Computed values

tetragonal Ta₆Mo [I4/mmm, tetragonal] by OFR2 → volume 17.4 Å³ per atom
MgZn5 [P-62m] by MS1 → density of states within about 0.2 eV of the Fermi level 0.289 states/eV per atom
monoclinic Ga₆AlInAs₇Sb [Cm, monoclinic], uniaxial strain ε = -0.5% along [001] by PBEsol (remark: doubtful: the gap is so narrow that the bands may be inverted) → hole mass (harmonic mean over directions) 0.071 m_e
rhombohedral La₂NiAlO₆ [R3̄, rhombohedral], NM calculation by HSE06 (remark: doubtful: it includes the strain energy of another functional's geometry) → energy relative to the ferromagnetic start 867.7 meV per Ni atom
tetragonal Hf₅Fe₄Ge [P4/mmm, tetragonal] by HISS → theoretical band gap 0.00 eV
monoclinic Mg₂Ge₂P₃As [Pm, monoclinic], P1-ordered, unlike-pair fraction 58% by PET-MAD-S 1.6 (machine-learned potential) → energy of formation -0.32 eV per atom
cubic strontium ferrate(IV), biaxially strained by +1% in the (111) plane by PBEsol → theoretical band gap 0.00 eV [observed: SrFeO3 (Pm-3m): band gap = 0.0 eV (film, ellipsometry)]
tetragonal Ge₄SSeTe₂ [P4̄m2, tetragonal] by LDA → density of states within about 0.2 eV of the Fermi level 0.330 states/eV per atom
Ni3Ti-type TiPt₃, biaxially strained by -2% in the (0001) plane by MEAM (force field) → energy relative to the unstrained cell 16.41 meV/atom, mean in-plane stress, positive in tension -8.945 GPa
Rb2LaInO4 [P2/m], on the lattice of Rb2LaYO4 by r2SCAN → mean electron mass 0.34 electron masses
monoclinic C₅H₈Cl₈V₂O₅ [P2₁/c, monoclinic] by rVV10 → hole mass (harmonic mean over directions) 5.778 m_e, shear modulus (Hill average) 5.14 GPa, Young's modulus (Hill average) 13.67 GPa, Poisson's ratio (Hill average) 0.331
trigonal Au₃Cu₂ [P3̄m1, trigonal] by EAM (force field) → lowest optical phonon at the zone centre (negative if imaginary) 56.08 cm⁻¹
C10H16N2S2 [P-1], at 1 GPa by HSE06+D3 → volume 9.1 Å³ per atom
monoclinic FeCo₃Si₂ [C2/m, monoclinic], C2/m-ordered, unlike-pair fraction 41% by r2SCAN (remark: doubtful) → energy relative to the C2/m order with 47% unlike pairs 157.1 meV/atom
tetragonal Hg₂Mg₃S₄Se [I4̄m2, tetragonal] by LDA → theoretical band gap 1.38 eV
tetragonal CrCo₇ [P4/mmm, tetragonal], biaxially strained by +3% in the (001) plane by r2SCAN → net moment 1.89 μB per atom
MgGa2 [I4/mmm] by r2SCAN → density 4.966 g/cm³, mean distance to the nearest neighbour 2.894 Å, lattice constant a 3.023 Å, lattice constant c 11.99 Å, mean distance from the Mg site to its 14 nearest neighbours 3.118 Å
monoclinic Ca₂GeF₈ [C2/m, monoclinic] by G0W0+BSE → binding energy of the lowest direct exciton 2.088 eV, energy of the lowest bright exciton 8.028 eV, refractive index at 589 nm with excitons 1.481
monoclinic Ga₄N₂PAs [Cm, monoclinic], shear strain of +2.25% between the [010] and [100] directions by PBEsol → density of states within about 0.2 eV of the Fermi level 0.113 states/eV per atom, energy relative to the unstrained cell 1.202 meV/atom, shear stress 1.075 GPa
monoclinic Ta₂Pt₂SiGe [Pm, monoclinic] by MACE-MPA-0 (machine-learned potential) → energy of formation -0.43 eV per atom
ZnS [P63mc], at 5 GPa by PBEsol → mean electron mass 0.18 electron masses [observed: ZnS (phase not stated) at ambient pressure: electron mass = 0.27 m_e]
tetragonal TaMnIr₆ [P4/mmm, tetragonal], parallel spins by MGGAC → net moment 0.42 μB per atom
Gd2Fe2O3Se2 [I4/mmm] by PBEsol → spin polarisation near the Fermi level -31.26 %, largest spin moment on one atom 6.773 μB
tetragonal europium diselenide (EuSe₂) [P4/nmm, tetragonal] by PBEsol → density 7.395 g/cm³, mean distance to the nearest neighbour 2.902 Å, lattice constant a 4.027 Å, lattice constant c 8.581 Å, mean distance from the Eu site to its 9 nearest neighbours 3.044 Å